1. Sb₄BNAs₄ (I4̄): AM05 average DOS within approximately ±0.2 eV of the Fermi level 0.060 states/eV per atom
2. CuAsS (Pmn2₁), lattice parameters set to NiAsS values: DFT-PBEsol average DOS within approximately ±0.2 eV of the Fermi level 0.372 states/eV per atom, ħω_p (directional average) 4.113 eV, direction-averaged ρλ 16.33 10⁻¹⁶ Ω m²
3. B2 MnPd (Pm3̄m), +1% equibiaxial strain in (110): r2SCAN+rVV10 (remark: not the ground state) average DOS within approximately ±0.2 eV of the Fermi level 0.505 states/eV per atom, degree of spin polarisation around EF -44.58 %, largest single-site spin moment (m_max) 4.244 μ_B; vs experiment: unstrained MnPd (P4/mmm): ordered moment 4.4 μB (for Mn, neutron diffraction)
4. TiV₄W (F4̄3m): DFT (LDA) average DOS within approximately ±0.2 eV of the Fermi level 1.412 states/eV per atom
5. RhB (P-6m2): DFT (r2SCAN) average DOS within approximately ±0.2 eV of the Fermi level 0.304 states/eV per atom, avg. Fermi velocity vF 3.331 10⁵ m/s, Hill shear modulus 65.87 GPa, E_Hill 183.4 GPa, elastic stiffness c11 324.4 GPa, elastic stiffness c12 280.2 GPa
6. Zr₃Ge (Pm3̄m): vdW-DF-C09 average DOS within approximately ±0.2 eV of the Fermi level 1.161 states/eV per atom, avg. Fermi velocity vF 3.507 10⁵ m/s
7. PtPdSi4 (P4/mmm), at 15 GPa: DFT (LDA) average DOS within approximately ±0.2 eV of the Fermi level 0.217 states/eV per atom
8. LaRh₂Pt₃ (Cmmm): DFT (r2SCAN) average DOS within approximately ±0.2 eV of the Fermi level 0.672 states/eV per atom, ħω_p (directional average) 4.861 eV, direction-averaged ρλ 10.71 10⁻¹⁶ Ω m²
9. CdIr₂Sn₂ (P3̄m1): DFT (r2SCAN) average DOS within approximately ±0.2 eV of the Fermi level 0.365 states/eV per atom
10. Sc3Co2Ga (P4/mmm), -1.2% uniaxial strain along [001]: DFT (r2SCAN) average DOS within approximately ±0.2 eV of the Fermi level 0.383 states/eV per atom, degree of spin polarisation around EF 33.22 %, largest single-site spin moment (m_max) 1.344 μ_B, E_strained − E_unstrained 0.990 meV atom⁻¹, applied uniaxial stress (σ > 0 for tension) -1.488 GPa
11. TiCuB (P3̄m1): DFT (LDA) average DOS within approximately ±0.2 eV of the Fermi level 0.468 states/eV per atom
12. MgZnRh₂N₂ (P4/mmm): AM05 average DOS within approximately ±0.2 eV of the Fermi level 0.640 states/eV per atom
13. MgTi₅ (P6̄m2), at a pressure of 5 GPa: optB88-vdW average DOS within approximately ±0.2 eV of the Fermi level 1.015 states/eV per atom
14. YRh₂NiB (P4/mmm), uniaxial strain ε = +2% along [100]: hybrid DFT (HSE06) average DOS within approximately ±0.2 eV of the Fermi level 0.053 states/eV per atom, E_strained − E_unstrained 4.656 meV atom⁻¹, applied uniaxial stress (σ > 0 for tension) 5.377 GPa
15. Zr₃Ti₃Ge₂As (P6̄2m), -1% equibiaxial strain in (0001): r2SCAN+D3(BJ) average DOS within approximately ±0.2 eV of the Fermi level 0.340 states/eV per atom, E_strained − E_unstrained 2.433 meV atom⁻¹, mean in-plane stress σ∥ (positive = tensile) -2.232 GPa
16. L10 CoPt, +2.4% [110] uniaxial strain, lateral dimensions fixed: r2SCAN+SOC average DOS within approximately ±0.2 eV of the Fermi level 0.839 states/eV per atom, largest single-site spin moment (m_max) 2.176 μ_B, highest atom-resolved orbital moment mL in absolute value 0.071 μ_B; vs experiment: CoPt (P4/mmm): ordered moment 1.7 μB (for Co, on a powder)